DFT (r2SCAN) predicts that cubic perovskite SrFeO3 (Pm-3m) (+1.5% uniaxial strain along [001]) has a magnetic moment per atom of 0.79 μ_B/atom. In the lab, unstrained SrFeO3 (Pm-3m) shows a saturation moment per atom of 0.7 μB (in a saturating field, 4 K, pulsed-field magnetization along [111]). DFT-PBEsol gives CsHgInBr₆ (P312, trigonal) an effective mass of electrons of 0.46 mₑ. MACE-MPA-0 (machine-learned potential) gives AlGaV2O8 (Cm) an average volume per atom of 11.5 A^3/atom. mTASK predicts that wurtzite ZnO (P63mc) has a theoretical band gap of 2.13 eV. Experiment gives it a band gap of 3.37 eV (powder, 10 K, photoluminescence). DFT-PBEsol gives MnAu₂Ga (Fm3̄m, cubic) a magnetic moment per atom of 0.97 μ_B/atom. DFT (r2SCAN) gives Au₂PdIn (I4/mmm, tetragonal) a heat of formation of -0.30 eV per atom. HISS gives Cs₂TiF₄Cl₂ (C2/m, monoclinic) (3 GPa) an average volume per atom of 20.7 A^3/atom. PET-OMat-S (machine-learned potential) gives Ca6AgAuAl4 (I4/mmm) (remark: without LO-TO splitting) a top zone-centre optical mode of 219 1/cm.